At the DFT-HSE06 level, Ag2SiTe2Se (space group Cmc21) shows a computed Eg^dir of 1.41 eV and a computed energy gap including spin-orbit interaction of 1.00 eV.
According to DFT-HSE06, γ-Ca₂GeO₄ has a computed Eg^dir of 5.56 eV and a computed energy gap including spin-orbit interaction of 5.46 eV.
At the HSE06+D3 level, Cd₂Cs₂S₃ (space group C2/m, monoclinic) shows a computed Eg^dir of 2.55 eV, a computed energy gap including spin-orbit interaction of 2.54 eV, a crystal density of 4.65 g/cm^3 and a formation energy ΔEcp relative to the most competing phases of 26 meV atom⁻¹.
When Al2S3 (P61) is measured, the band gap is 4.1 eV. According to DFT-HSE06, Al₂S₃ (space group Cc, monoclinic) has a computed Eg^dir of 3.54 eV.
According to DFT-HSE06, As₂Ca₄S (space group Fd3̄m, cubic) has a computed Eg^dir of 1.48 eV and a computed energy gap including spin-orbit interaction of 1.43 eV.
At the DFT-HSE06 level, ScSiTe₃ (space group P3̄1m, trigonal) shows a computed Eg^dir of 1.67 eV and a computed energy gap including spin-orbit interaction of 0.97 eV.
According to DFT-HSE06, BaCuS₃Y (space group Cmcm, orthorhombic) has a computed Eg^dir of 2.36 eV and a computed energy gap including spin-orbit interaction of 2.10 eV.
At the DFT-HSE06 level, Gd₃NOSe₂ (space group C2/m, monoclinic) shows a computed Eg^dir of 2.77 eV.
When N2SrTi (P4/nmm) is measured, the band gap is 1.63 eV (polycrystal, optical absorption edge). According to DFT-HSE06, N₂SrTi (space group P4/nmm, tetragonal) has a computed Eg^dir of 1.99 eV, a computed energy gap including spin-orbit interaction of 1.97 eV, a crystal density of 4.72 g/cm^3 and a formation energy ΔEcp relative to the most competing phases of -147 meV atom⁻¹.
At the DFT-HSE06 level, orthorhombic MoO₄Rb₂ (space group Pnma, orthorhombic) shows a computed Eg^dir of 6.14 eV.
At the DFT-HSE06 level, Cu₂Se₂Sr (space group Pnma, orthorhombic) shows a computed Eg^dir of 1.52 eV and a computed energy gap including spin-orbit interaction of 1.48 eV.
When GaLiO2 (Pna21) is measured, the band gap is 5.6 eV (powder, optical band gap). According to DFT-r2SCAN, beta-GaLiO₂ has a computed Eg^dir of 3.97 eV.
Experimentally, GeSe2 (P21/c) has a band gap of 2.5 eV (crystalline). Experimentally, GeSe2 (amorphous) has an optical gap of 2.18 eV (298 K, Tauc gap). At the DFT-HSE06 level, cristobalite-like GeSe₂ (space group I4̄2d, tetragonal) shows a computed Eg^dir of 2.71 eV and a computed energy gap including spin-orbit interaction of 2.30 eV.
According to DFT-HSE06, B₂O₅SrZn (space group P1̄, triclinic) has a computed Eg^dir of 5.77 eV.
According to DFT-HSE06, Zn2SnSiN4 (space group Pc) has a computed Eg^dir of 2.98 eV.
According to DFT-HSE06, orthorhombic perovskite NaO₃Pa has a computed Eg^dir of 5.10 eV.